Computed values

Within DFT (PBE), Au4PbSnP4 (Amm2) (-1.5% biaxial strain in the (001) plane) is found to have a volume per atom of 20.9 Å³ per atom. Experimentally, unstrained HgSe (F-43m) has a volume of 28.07 Å³/atom (diffraction). cinnabar-type HgSe (No. 152) (+3% equibiaxial strain in (10-10)) was studied in DFT (PBEsol), where its volume per atom equals 26.2 Å³ per atom.